{"formula": "CsYCdSe3", "sg": "R3m", "xc": "hybrid DFT (HSE06)", "calculated least direct gap [eV]": 2.60, "expt.": "CsYCdSe3 (Cmcm): optical gap 2.54 eV (for light along the 11.1 Å axis, at an unstated temperature, by optical absorption, on a single crystal)"}
{"formula": "orthorhombic lithium tetrafluoroborate (LiBF4)", "sg": "#63", "xc": "PBE0", "calculated least direct gap [eV]": 11.87, "density [g/cm³]": 2.43, "expt.": "LiBF4 (orthorhombic): density 1.967 g/cm³"}
{"formula": "FeF3", "sg": "P42/mnm", "xc": "r²SCAN+U", "calculated least direct gap [eV]": 4.02}
{"formula": "cubic AcRhTe", "sg": "#216", "xc": "hybrid DFT (HSE06)", "calculated least direct gap [eV]": 0.73}
{"formula": "monoclinic vanadyl hydroxide (VO(OH)2)", "sg": "#15", "xc": "r²SCAN+U+rVV10", "calculated least direct gap [eV]": 1.65}
{"formula": "rhombohedral TlLuYCl7", "sg": "#146", "xc": "hybrid DFT (HSE06)", "calculated least direct gap [eV]": 5.69, "density [g/cm³]": 3.98, "energy above competing phases [meV/atom]": 27}
{"formula": "triclinic KNaSb2S4", "sg": "#1", "xc": "hybrid DFT (HSE06)", "calculated least direct gap [eV]": 2.27}
{"formula": "ZrSn2O6", "sg": "P42/mnm", "xc": "hybrid DFT (HSE06)", "calculated least direct gap [eV]": 4.33}
{"formula": "BaBiO2Cl", "sg": "Cmcm", "xc": "hybrid DFT (HSE06)", "calculated least direct gap [eV]": 4.39, "expt.": "band gap 3.71 eV (powder, UV-vis diffuse reflectance)"}
{"formula": "orthorhombic Lu2CrO6", "sg": "#68", "xc": "hybrid DFT (HSE06)", "calculated least direct gap [eV]": 2.55}
{"formula": "trigonal PbBiO2F", "sg": "#156", "xc": "hybrid DFT (HSE06)", "calculated least direct gap [eV]": 3.51}
{"formula": "half-Heusler ScPtSb", "sg": "F-43m", "xc": "hybrid DFT (HSE06)", "calculated least direct gap [eV]": 1.31}
{"formula": "tetragonal K2MoCl4", "sg": "#123", "xc": "hybrid DFT (HSE06)", "calculated least direct gap [eV]": 3.36}
{"formula": "tetragonal Zn3SiSb2Te2", "sg": "#115", "xc": "r²SCANh", "calculated least direct gap [eV]": 0.83, "density [g/cm³]": 5.37}
{"formula": "tetragonal Mg3CdTe4", "sg": "#115", "xc": "hybrid DFT (HSE06)", "calculated least direct gap [eV]": 2.77, "expt.": "Mg3CdTe4 (alloy, F-43m): band gap 2.8 eV (film)"}
{"formula": "orthorhombic Cs2LiInBi2", "sg": "#72", "xc": "DFT-PBE", "calculated least direct gap [eV]": 0.31}
{"formula": "orthorhombic NaLiSi3O7", "sg": "#20", "xc": "DFT (r2SCAN)", "calculated least direct gap [eV]": 5.23}
{"formula": "Sn9Si16O30S20", "sg": "Cm", "xc": "r²SCAN+rVV10", "calculated least direct gap [eV]": 1.87}
{"formula": "monoclinic NaCoF4", "sg": "#14", "xc": "r²SCAN+U", "calculated least direct gap [eV]": 2.67}
{"formula": "orthorhombic RbAuSeS", "sg": "#26", "xc": "r²SCAN+rVV10", "calculated least direct gap [eV]": 1.58}
{"formula": "NaNiH3", "sg": "Pm-3m", "xc": "DFT (r2SCAN)", "calculated least direct gap [eV]": 1.55}
{"formula": "cubic CsRbPb2I6", "sg": "#225", "xc": "HSEsol", "calculated least direct gap [eV]": 1.67, "density [g/cm³]": 4.73}
{"formula": "hexagonal tungsten dinitride (WN2)", "sg": "#187", "xc": "DFT (r2SCAN)", "calculated least direct gap [eV]": 1.55}
{"formula": "rhombohedral FeCrF6", "sg": "#148", "xc": "r²SCAN+U", "calculated least direct gap [eV]": 2.45}
{"formula": "rhombohedral NiPdO3", "sg": "#148", "xc": "hybrid DFT (HSE06)", "calculated least direct gap [eV]": 2.74}
{"formula": "SrCaRhH5", "sg": "Imm2", "xc": "hybrid DFT (HSE06)", "calculated least direct gap [eV]": 1.38}
{"formula": "NaBa2ReH6", "sg": "Fm-3m", "xc": "hybrid DFT (HSE06)", "calculated least direct gap [eV]": 2.29}
{"formula": "orthorhombic Cs2SiP2", "sg": "#72", "xc": "hybrid DFT (HSE06)", "calculated least direct gap [eV]": 2.36}
{"formula": "tetragonal Cs6Te2BrCl", "sg": "#99", "xc": "r²SCAN+rVV10", "calculated least direct gap [eV]": 2.27}
{"formula": "BiCrO3", "sg": "R3c", "xc": "r²SCAN+U", "calculated least direct gap [eV]": 2.79}
{"formula": "rhombohedral sodium hexafluoroaluminate (Na3AlF6)", "sg": "#146", "xc": "hybrid DFT (HSE06)", "calculated least direct gap [eV]": 9.22}
{"formula": "TlYTe2", "sg": "P63/mmc", "xc": "hybrid DFT (HSE06)", "calculated least direct gap [eV]": 2.15}